Simulation summary

tetragonal AlGa2N3 [I-4m2], -0.8% uniaxial strain along [110]; r2SCAN; mean atomic volume: 11.1 Å³/atom
tetragonal NbHf2CN2 [I4mm]; vdW-DF-cx; computed electronic band gap: 0.00 eV
TiSnS2Te2 [P3m1], on the lattice of ZrSnS2Te2; HSE06+D3(BJ); D(E) averaged from about 0.2 eV below to about 0.2 eV above EF: 0.082 states/eV per atom
monoclinic SnCa2SeS2 [C2]; r2SCAN; mean atomic volume: 24.8 Å³/atom
trigonal Ca2BaBr6 [P-31m], +2.4% uniaxial strain along [0001], other dimensions held; PET-OMat-S (machine-learned potential); frequency of the lowest Γ-point optical mode (negative values denote imaginary frequencies): 26.61 cm^-1
orthorhombic Al9HfTa2 [Fmmm]; r2SCAN; formation energy: -0.39 eV atom⁻¹
orthorhombic AlZnNO [Pca2_1]; AK13; average high-frequency dielectric constant: 3.850; long-wavelength index of refraction (isotropic average): 1.962
cubic Al2Pt6B [Fm-3m]; LDA (VWN); computed electronic band gap: 0.00 eV
tetragonal Ga2NiCo [P4/mmm]; rev-vdW-DF2; D(E) averaged from about 0.4 eV below to about 0.4 eV above EF: 0.573 states/eV per atom; spin polarization near the Fermi level: -9.02 %; max. atomic spin moment ms: 0.598 μ_B
Lu2CrO6 [I-42m], +4.5% shear strain between [110] and [001]; r2SCAN; frequency of the lowest Γ-point optical mode (negative values denote imaginary frequencies): 72.18 cm^-1; average high-frequency dielectric constant: 4.298; long-wavelength index of refraction (isotropic average): 2.073
cubic NiIrZrCd [F-43m]; LDA; frequency of the lowest Γ-point optical mode (negative values denote imaginary frequencies): 132.8 cm^-1
monoclinic ordered Mg0.25Zn0.75S0.25Te0.75 [Pm]; rMGGAC; direction-averaged hole mass mh (harmonic mean): 0.365 mₑ
tetragonal In2LiSbTe2 [I-4m2]; PBEsol; conduction-band effective mass: 0.06 mₑ
monoclinic Ga3AlSiO8 [Cm]; MACE-MPA-0 (machine-learned potential); mean atomic volume: 10.5 Å³/atom
tetragonal Sn2La4Ca2AsN [I4/mmm]; WC; formation energy: -0.94 eV atom⁻¹
rhombohedral ZnSb2Se [R3m]; rVV10; frequency of the lowest Γ-point optical mode (negative values denote imaginary frequencies): 32.29 cm^-1
rhombohedral BiTlAg2Cl6 [R3]; AM05; computed electronic band gap: 2.48 eV
monoclinic Rb2CsBr3F6 [C2/m]; HSE06; computed electronic band gap: 4.72 eV
KYRuH6 [F-43m]; PBE0; B0: 64 GPa
monoclinic Ta2Ti2C3 [C2/m]; r2SCAN; calculated density: 9.727 g cm⁻³; avg. NN distance rNN: 2.128 angstrom; lattice constant a: 10.37 angstrom; b: 3.117 angstrom; lattice constant c: 5.326 angstrom; conventional unit cell angle β: 101.7 deg
Ca3GaO [Pm-3m]; HSE06; mean atomic volume: 22.1 Å³/atom
tetragonal Pd7Ti [I4/mmm]; PET-OMAD-S (machine-learned potential); formation energy: -0.39 eV atom⁻¹
tetragonal ZnLaSi3 [I-4m2]; PBEsol; mean atomic volume: 18.4 Å³/atom
HfO2 [Pca21]; r²SCAN0; computed Eg (direct): 7.385 eV [measured: HfO2 (monoclinic, P21/c): smallest direct gap 5.61 eV (powder, 300 K, diffuse reflectance)]
hexagonal GaSc3N [P6_3/mmc]; r2SCAN; formation energy: -1.17 eV atom⁻¹
orthorhombic titanium trisulphide [Cmcm]; r²SCAN+D3(BJ); lattice constant a: 4.974 angstrom; b: 17.68 angstrom; lattice constant c: 3.400 angstrom; calculated density: 3.201 g cm⁻³; avg. NN distance rNN: 2.243 angstrom; d_min(S–first shell): 2.034 angstrom [measured: TiS3 (phase not stated): density 3.21 g/cm³ (powder, monoclinic)]
orthorhombic Cu3HfSe2S2 [Cmm2]; r2SCAN; D(E) averaged from about 0.4 eV below to about 0.4 eV above EF: 0.695 states/eV per atom; maximum zone-centre vibrational frequency of the computational cell: 376.6 cm^-1; mixing energy relative to HfCu3S4 and HfCu3Se4 in the P-43m structure: -4.455 meV/atom
rhombohedral ordered In0.875Al0.125P [R3m]; GFN1-xTB (tight binding); mean atomic volume: 25.9 Å³/atom
TaFeAuAl [F-43m]; HSE06 (remark: not the ground state); D(E) averaged from about 0.2 eV below to about 0.2 eV above EF: 0.356 states/eV per atom; spin polarization near the Fermi level: -39.66 %; max. atomic spin moment ms: 2.650 μ_B
rhombohedral YLiS2 [R-3m]; PBE0-1/3; computed Eg (direct): 5.336 eV
orthorhombic ordered Na2AgP0.5Sb0.5 [Amm2]; PET-OMat-S (machine-learned potential) (remark: without LO-TO splitting); top zone-centre optical mode: 288 cm^-1
tetragonal ordered Zr0.5Ti0.5GeSb [P4mm]; PBEsol; elastic modulus C33: 223.0 GPa; elastic modulus C44: 89.42 GPa; Drude ħω_p (rms average over x, y and z): 4.015 eV; ab-plane unscreened plasma frequency: 4.657 eV; product of resistivity and electron mean free path, averaged over directions: 18.31 10⁻¹⁶ Ω m²; ρλ perpendicular to the c-axis: 13.67 10⁻¹⁶ Ω m²